Simulation summary

1. W7Mo24Zn (Fm-3m), (110)-oriented surface: r2SCAN E_surf 3.0 J/m²
2. Ca3BN3 (P4/mmm): r2SCAN V/N 15 Å3/atom [measured: volume = 14.78 Å³/atom (diffraction)]
3. Zr4CuP (P4/mcc), (310)-oriented surface: r2SCAN E_surf 2.0 J/m²
4. MgCd2S3 (Cmc21), neutral missing Cd atom (VCd), Cd-rich: r2SCAN+rVV10 formation energy E_f 4.6 eV
5. Hf3BN2 (Immm), (101) surface: the study of adsorption in the RPA (on RPBE's orbitals and structures) RPA site-preference energy of CO (top minus best other site) 0.14 eV
6. NaCuMnTe2 (P3m1): r2SCAN+rVV10 largest local moment 4.19 μ_B, spontaneous magnetization 0.00 T, energy of the lowest non-ferromagnetic order relative to the ferromagnetic state -86 meV per magnetic atom
7. PdCrO2 delafossite: r2SCAN, for its lowest face surface energy 1.31 J/m², workfunction ϕ 4.70 eV
8. BaAs2P (C2/m): r2SCAN+rVV10 V/N 27 Å3/atom
9. Sc3MgRu2 (P4/mmm): r2SCAN, Reuss's bound at 300 K BR (300 K, r2SCAN) 75.6 GPa
10. K4ZnAs2 (R-3m): r2SCAN+rVV10 V/N 36 Å3/atom [measured: volume = 36.67 Å³/atom (293 K, diffraction)]
11. YMg4Pd (Cmcm): r2SCAN+rVV10 net magnetic moment μ 0.0 μB/atom
12. TaNb7Si8O32 (I-42m): r2SCAN formation energy per atom -2.8 eV atom⁻¹
13. Sr16BiSc15O40 (Cm): r2SCAN V/N 15 Å3/atom
14. LaAlTeO6 (P-31c): r2SCAN V/N 13 Å3/atom
15. CeRh3B2 (P6/mmm), (10-10)-oriented surface: r2SCAN E_surf 2.1 J/m²
16. Mg2Si5N8 (Cc), (110) surface: r2SCAN E_surf 2.1 J/m²
17. Li4Sr3La5O12 (Pm): r2SCAN+rVV10 D_calc 5.71 g/cm^3, signed distance to the hull of all other phases (positive above) 46 meV per atom, E_coh 5.87 eV atom⁻¹, density of states at the Fermi energy 0.12 per eV per atom
18. BaSrZnWO6 (I-4), no spin: HSE06 computed band-gap energy 4.7 eV [measured: BaSrZnWO6 (Fm-3m): band gap = 3.5 eV (powder, 295 K, diffuse reflectance)]
19. YInSe3 (R3m): HSE06 computed minimum direct band gap 1.51 eV
20. LiGaSe2 (Pna21): the study of doping limits (r2SCAN+rVV10, against HSE06's band edges) E_CBM − E_pin for n-type doping 0.62 eV, p-type doping limit above the VBM 0.39 eV
21. Ba5SrLa2Fe4O15 (Cc): r2SCAN+U G 46 GPa, Young's modulus (Y) 119 GPa
22. Sc2Zn3Ge (Pmc21): r2SCAN incompressibility 91 GPa
23. Ti3NiSi3 (C2/m), (001)-oriented surface, no spin: r2SCAN E_surf 1.9 J/m²
24. SbAsSe3 (P21/c): HSE06+D3 net magnetic moment μ 0.0 μB/atom
25. Ta3W4 (I4/mmm): r2SCAN G 94 GPa, Young's modulus (Y) 253 GPa
26. magnesium indium telluride (I-4): r2SCAN+rVV10, without spin-orbit coupling, at 300 K m*_DOS,e 0.20 m0, hole density-of-states effective mass 1.93 m0
27. Zr2CrFe3 (Amm2): r2SCAN (remark: 34% if the elements aren't told apart) fractional area of the dominant set of symmetry-equivalent faces on the Wulff polyhedron 22 %
28. CsMoO2F3 (Imma), (112)-oriented surface: r2SCAN+rVV10 E_surf 0.3 J/m²
29. La3N2 (C2/m): r2SCAN+rVV10 V/N 22 Å3/atom
30. Sc2GaAl (Fm-3m), (110)-oriented surface: PBEsol work function φ 3.8 eV
31. SrZrSi2O7 (P21/c), (100)-oriented surface: r2SCAN E_surf 1.0 J/m²
32. FeCo3B4 (Pm): r2SCAN (remark: the magnetic order is undecided) largest local moment 1.68 μ_B, spontaneous magnetization 0.20 T, absolute spin polarisation at the Fermi level 52 %, energy of the lowest non-ferromagnetic order relative to the ferromagnetic state 0.0 meV per magnetic atom